Calculated properties

Within revPBE+D3(BJ), tetragonal tin copper oxide (SnCuO2) (P4mm) (under 4 GPa) is found to have a DOS near EF (about ±0.2 eV) of 0.494 states/eV per atom and a Fermi-surface average of vF of 3.299 10⁵ m/s. Within DFT-LDA, orthorhombic iron nickel boride (FeNiB2) (Pmn21) (under uniaxial strain of +0.75% in the [100] direction) (remark: doubtful) is found to have a DOS near EF (about ±0.2 eV) of 0.352 states/eV per atom. Within GGA-PBE, rhombohedral Al2Ga2N3As (R3m) is found to have a DOS near EF (about ±0.2 eV) of 0.156 states/eV per atom, a shear modulus (VRH average) of 40.48 GPa, a Hill Young's modulus EH of 109.6 GPa, an elastic constant C11 of 206.1 GPa, an elastic constant C12 of 57.39 GPa and an elastic constant C13 of 91.86 GPa. trigonal titanium aluminum nitride (Ti2AlN3) (P-3m1) was studied in GGA-PBE, where its DOS near EF (about ±0.2 eV) equals 0.268 states/eV per atom, its shear modulus (VRH average) equals 182.5 GPa, its Hill Young's modulus EH equals 445.0 GPa, its elastic constant C11 equals 504.9 GPa, its elastic constant C12 equals 155.5 GPa and its elastic constant C13 equals 130.3 GPa. tetragonal hafnium molybdenum selenide (HfMoSe5) (I4mm) (under 2 GPa) was studied in WC, where its DOS near EF (about ±0.2 eV) equals 0.599 states/eV per atom. Within GGA-PBEsol, tetragonal manganese platinum arsenide (MnPtAs) (P42/mmc) (keeping the MnPtSb lattice) is found to have a DOS near EF (about ±0.2 eV) of 0.445 states/eV per atom, a spin polarization around the Fermi energy of -10.90 % and a highest spin moment of any atom of 4.109 Bohr magnetons. Pd (Fm-3m) was studied in RPBE, where its DOS near EF (about ±0.2 eV) equals 2.227 states/eV per atom and its Fermi-surface average of vF equals 2.746 10⁵ m/s. cubic intermetallic Li2InSn (Fm-3m) (under 4 GPa) was studied in GGA-PBEsol, where its DOS near EF (about ±0.2 eV) equals 0.257 states/eV per atom. orthorhombic intermetallic MgHfNb2 (Pmm2) (under 8 GPa) was studied in revPBE, where its DOS near EF (about ±0.2 eV) equals 1.065 states/eV per atom. Within PBE+D3(BJ), monoclinic titanium platinum selenide (TiPtSe4) (P2/m) (under 8 GPa) (remark: doubtful) is found to have a DOS near EF (about ±0.2 eV) of 0.273 states/eV per atom. Within DFT-LDA, a sheet of Ge2MoCrTe6 (-2% biaxial strain in its plane) is found to have a DOS near EF (about ±0.2 eV) of 0.442 states/eV per atom, a spin polarization around the Fermi energy of 31.80 % and a highest spin moment of any atom of 2.842 Bohr magnetons. Within GGA-PBE, orthorhombic intermetallic Ag3In3Sn2 (Pmm2) is found to have a DOS near EF (about ±0.2 eV) of 0.366 states/eV per atom. Sc4GeAlC2 (P-6m2) (+3% uniaxial strain along [0001], other dimensions held) was studied in GGA-PBE, where its DOS near EF (about ±0.2 eV) equals 0.452 states/eV per atom, its strain energy equals 8.720 meV atom⁻¹ and its uniaxial normal stress (compression negative) equals 5.395 GPa. Within DFT-LDA, InSbTe3 (Immm) (remark: doubtful) is found to have a DOS near EF (about ±0.2 eV) of 0.365 states/eV per atom. Li4CuAsF3 (P6/mmm) was studied in DFT-LDA, where its DOS near EF (about ±0.2 eV) equals 0.438 states/eV per atom. Within r2SCAN meta-GGA, orthorhombic PbBeCTe (I212121) is found to have a DOS near EF (about ±0.2 eV) of 0.362 states/eV per atom. rhombohedral CrTiCN (R3m) (keeping the TiMoCN lattice) was studied in r2SCAN+rVV10, where its DOS near EF (about ±0.2 eV) equals 0.319 states/eV per atom, its Fermi-surface average of vF equals 3.510 10⁵ m/s, its spin polarization around the Fermi energy equals 46.57 % and its highest spin moment of any atom equals 2.705 Bohr magnetons. GeSb2Se4 (R-3m) (+3.38% shear strain between [11-20] and [0001]) was studied in GGA-PBEsol (remark: doubtful), where its DOS near EF (about ±0.2 eV) equals 0.354 states/eV per atom. Within GGA-PBEsol, Hf2TiIrSi4 (Pm) is found to have a DOS near EF (about ±0.2 eV) of 0.455 states/eV per atom. Within AM05+SOC, PbSnPBi (R3m) (on the lattice of PbSnPSb) is found to have a DOS near EF (about ±0.2 eV) of 0.439 states/eV per atom and a Fermi-surface average of vF of 5.892 10⁵ m/s. Within SCAN, tetragonal lanthanum nickel phosphide (LaNi2P2) (I4/mmm) (under uniaxial strain of +2% in the [110] direction) (remark: doubtful: it relaxed to a cell whose proportions differ from the given one's by over 8%) is found to have a DOS near EF (about ±0.2 eV) of 0.531 states/eV per atom, a strain energy of 2.497 meV atom⁻¹ and a uniaxial normal stress (compression negative) of 2.241 GPa. Within GGA-PBE, rhombohedral platinum nickel germanide (PtNi3Ge4) (R3) (keeping the PtNi3Si4 lattice) is found to have a DOS near EF (about ±0.2 eV) of 0.350 states/eV per atom. Within RPBE, tetragonal NiCoGeSi (P4mm) ((100) biaxial strain, ε∥ = +3%, ε⊥ = 0) is found to have a DOS near EF (about ±0.2 eV) of 0.532 states/eV per atom and a Fermi-surface average of vF of 3.231 10⁵ m/s. Within BLYP, trigonal intermetallic TiCoAl2 (P3m1) is found to have a DOS near EF (about ±0.2 eV) of 0.778 states/eV per atom, a spin polarization around the Fermi energy of -29.81 % and a highest spin moment of any atom of 0.546 Bohr magnetons. Within r2SCAN meta-GGA, orthorhombic MoSnO4F2 (Pmmm) is found to have a DOS near EF (about ±0.2 eV) of 0.229 states/eV per atom. antiperovskite Sc3InC (Pm-3m) was studied in DFT-LDA (remark: doubtful), where its DOS near EF (about ±0.2 eV) equals 0.164 states/eV per atom. Within r2SCAN+rVV10, PtTe2 (P-3m1) (+2% biaxial strain in the (10-10) plane) is found to have a DOS near EF (about ±0.2 eV) of 0.400 states/eV per atom. orthorhombic intermetallic FePtPdNi (Pmmm) was studied in GGA-PBE, where its DOS near EF (about ±0.2 eV) equals 0.868 states/eV per atom, its Fermi-surface average of vF equals 2.956 10⁵ m/s, its spin polarization around the Fermi energy equals -58.88 % and its highest spin moment of any atom equals 3.185 Bohr magnetons. Experiment gives Ni (Fm-3m) an ordered moment of 0.62 μB (for Ni, neutron scattering). Within DFT-LDA, Ni (Fm-3m) is found to have a DOS near EF (about ±0.2 eV) of 1.591 states/eV per atom, a Fermi-surface average of vF of 2.985 10⁵ m/s, a spin polarization around the Fermi energy of -79.55 % and a highest spin moment of any atom of 0.633 Bohr magnetons. Within GGA-PBE, cubic intermetallic RuIr (Pm-3m) (remark: doubtful) is found to have a DOS near EF (about ±0.2 eV) of 1.506 states/eV per atom, a Fermi-surface average of vF of 4.184 10⁵ m/s, a spin polarization around the Fermi energy of -9.73 % and a highest spin moment of any atom of 0.915 Bohr magnetons. Within GGA-PBE, hexagonal ZrSeTe (P-6m2) (keeping the WSeTe lattice) is found to have a DOS near EF (about ±0.2 eV) of 0.733 states/eV per atom. Within GGA-PBEsol, rhombohedral Ti2CN (R-3m) (+3% biaxial strain parallel to (0001)) is found to have a DOS near EF (about ±0.2 eV) of 0.327 states/eV per atom, a Fermi-surface average of vF of 5.871 10⁵ m/s, a strain energy of 30.87 meV atom⁻¹ and an average in-plane normal stress (+ tensile, − compressive) of 16.69 GPa.